Simulation summary

1. D03 Fe3Al: r2SCAN+D4 magnetic moment 1.84 μB/atom [lab value: saturation moment per atom = 1.3 μB]
2. orthorhombic CsYHgSe3 (space group Cmcm), geometry from r2SCAN plus rVV10 nonlocal correlation: G0W0 from HSE06 calculated minimum direct band gap 3.00 eV [lab value: band gap = 2.54 eV (single crystal, (001) face, single-crystal optical absorption)]
3. pyrochlore Nd2Zr2O7: BLYP (remark: the highest polar mode's) Γ-point TO mode frequency 468 cm⁻¹
4. tetragonal Zn3As2 (space group P42/nmc), r²SCAN-relaxed geometry: PBE0 calculated minimum direct band gap 1.21 eV [lab value: Zn3As2 (I41/acd): band gap = 1.0 eV]
5. orthorhombic SiS2: LDA V/N 22.8 Å³ per atom [lab value: volume = 24.65 Å³/atom (diffraction)]
6. hcp Ho: vdW-DF2 (remark: 4f moments left out) Ho spin magnetic moment m_s 0.00 Bohr magnetons [lab value: ordered moment = 9.5 μB (hexagonal, for Ho, neutron diffraction)]
7. triclinic TlSbS2: HSEsol calculated band gap 1.82 eV [lab value: band gap = 1.42 eV (thermal gap, conductivity vs temperature)]
8. cubic PrB6 (space group Pm-3m): B3LYP length of lattice vector a 4.153 Å [lab value: a = 4.13 Å (cubic, X-ray diffraction)]
9. monoclinic Zn2MoO4(TeO3) (space group P21): BLYP heat of formation -1.64 eV per atom
10. rock-salt LiBr (space group Fm-3m): HSE high-frequency dielectric constant 3.24 [lab value: electronic permittivity = 3.2 (table mostly at 300 K)]
11. B2 NiAl: r2SCAN+rVV10 length of lattice vector a 2.857 Å [lab value: a = 2.88 Å (CsCl type, 298 K)]
12. Heusler Ni2VSn (space group Fm-3m): r2SCAN+D3 (remark: in its own antiferromagnetic order) magnetic moment 0.00 μB/atom
13. pyrochlore La2Hf2O7 (space group Fd-3m): HSEsol V/N 13.8 Å³ per atom
14. orthorhombic CuSe3Br (space group Pmna): r2SCAN, at 300 K with vibrations V/N 27.0 Å³ per atom [lab value: volume = 24.80 Å³/atom (diffraction)]
15. A15 V3Sn (space group Pm-3n): r²SCAN length of lattice vector a 5.035 Å [lab value: a = 4.96 Å (beta-W type, polycrystal, X-ray diffraction)]
16. D88 Zr5Si3: r²SCAN cohesion energy 6.17 eV per atom
17. CoFe2O4 (space group Imma): rev-vdW-DF2 (remark: in the model cell's axes, which needn't be the real crystal's) elastic stiffness c11 274 GPa, elastic stiffness c12 127 GPa, elastic stiffness c13 141 GPa, elastic stiffness c33 236 GPa, elastic stiffness c44 59.0 GPa, elastic stiffness c66 49.6 GPa
18. tetragonal Cs5P5Se12 (space group P-4): MS2 length of lattice vector a 14.205 Å, c 7.638 Å [lab value: a = 13.968, c = 7.546 Å (292 K, diffraction)]
19. HfPtSn (space group F-43m): r2SCAN0 V/N 21.0 Å³ per atom [lab value: volume = 20.94 Å³/atom (diffraction)]
20. Ag8GeS6 (space group Pna21), on the r2SCAN structure: r2SCAN0 calculated band gap 2.47 eV [lab value: band gap = 1.4 eV (single crystal)]
21. C14 TiCr2: vdW-DF3-opt2 Ti spin magnetic moment m_s 0.00 Bohr magnetons, Cr spin magnetic moment m_s 0.00 Bohr magnetons
22. chalcopyrite CuAlS2 (space group I-42d): AM05 bulk modulus 88 GPa [lab value: bulk modulus = 94 GPa (chalcopyrite)]
23. BN (space group F-43m): HSE V/N 5.8 Å³ per atom [lab value: volume = 5.91 Å³/atom (diffraction)]
24. monoclinic GaCl3 (space group C2/m): MACE-MPA-0 (a learned potential that was trained on PBE), at its own relaxed structure and not DFT's V/N 35.5 Å³ per atom [lab value: volume = 29.31 Å³/atom (diffraction)]